Simulation summary

According to LDA, triclinic C$_{26}$H$_{10}$N$_{4}$ [P-1] has a V/N of 10.1 A^3/atom. Experiment gives it a volume of 12.45 Å³/atom (100 K, diffraction).
According to WC, Li2CaPbCl6 [R3] (remark: doubtful) has a hole effective mass m$_{h}$* harmonically averaged over directions of 2.548 m_e.
At the r²SCAN+D3(BJ) level, rhombohedral Sc$_{3}$InTe$_{6}$ [R3m] shows a formation energy per atom of -1.13 eV per atom.
According to rVV10, rhombohedral ZrTeFI [R3m] has a formation energy per atom of -1.81 eV per atom.
According to rSCAN, scheelite-type KTcO4 [I41/a] (+1.6% biaxial strain in the (001) plane, other dimensions held) has a strain energy of 0.855 meV atom⁻¹ and an average in-plane stress (σ$_{xx}$ + σ$_{yy}$)/2 (tensile > 0) of 0.848 GPa.
According to SCAN, Zn2La [Fd-3m] (remark: doubtful: the average over energy may be far from the value at the Fermi level itself, and can even change the other way) has a density of states within about 0.2 eV of the Fermi energy of 0.402 states/eV per atom.
According to PBEsol+DMFT, orthorhombic CoPdCu [Imm2] has a theoretical energy gap of 0.00 eV.
At the SevenNet-0 (machine-learned potential) level, rhombohedral CuCr$_{2}$SnO$_{6}$ [R3] shows a lowest zone-center optical phonon frequency (negative if imaginary) of 64.91 1/cm.